Compound & Symmetry & Method & Remark & Result & measured \\
\hline
Cs2SnI6 & Fm-3m & r2SCAN+D3 & the highest polar mode's & zone-centre transverse optical phonon frequency 161 cm-1 & - \\
chromic bromide (CrBr$_3$) & R$\bar{3}$, No. 148 & HSE06+D3 & D3 may have made this false & E$_{form}$ -1.12 eV per atom & formation enthalpy = -427 kJ/mol (298 K) \\
PbSe$_2$Ta & P$\bar{6}$m2, No. 187 & vdW-DF3-opt2 & - & a 3.451 angstrom; lattice constant c 9.414 angstrom & a = 3.447, c = 9.353 Å (295 K, powder X-ray diffraction) \\
zinc orthogermanate (Zn$_2$GeO$_4$) & R$\bar{3}$, No. 148 & RPBE & - & E$_{form}$ -1.44 eV per atom & - \\
rock-salt rubidium fluoride & Fm$\bar{3}$m, No. 225 & PBE+D3 & - & C$_{33}$ 57.7 GPa; C$_{44}$ 9.9 GPa; C$_{66}$ 9.9 GPa & C44 = 9.1 GPa (rock salt, single crystal) \\
lanthanum dititanate (La$_2$Ti$_2$O$_7$) & P2$_1$, No. 4 & r2SCAN+D3 & - & ε$_∞$ 5.20 & - \\
cotunnite-type SrH2 & Pnma & HSE06+D3 & - & calculated bandgap energy 4.11 eV & - \\
B2 IrLu & Pm$\bar{3}$m, No. 221 & optB86b-vdW & - & mean atomic volume 18.5 A^3/atom & volume = 18.46 Å³/atom (diffraction) \\
Heusler GaHfNi$_2$ & - & LAK & - & total magnetic moment per atom 0.00 μB per atom & - \\
Nb4AlC3 & P63/mmc & r2SCAN meta-GGA & - & C$_{33}$ 362 GPa; C$_{44}$ 168 GPa; C$_{66}$ 157 GPa & - \\
lawrencite (FeCl2) & R-3m & AM05 & it relaxed far from the starting structure & Fe spin moment 3.45 μ_B & ordered moment = 4.4 μB (hexagonal, for Fe, neutron diffraction) \\
IrSn$_2$ & Fm$\bar{3}$m, No. 225 & r2SCAN+D3 & - & mean atomic volume 21.2 A^3/atom & volume = 21.22 Å³/atom (diffraction) \\